First-principles data

## sodium molybdate [#227]
PBEsol+U results
volume: 13.4 Å³/atom
measured: volume 13.50 Å³/atom (298 K, diffraction)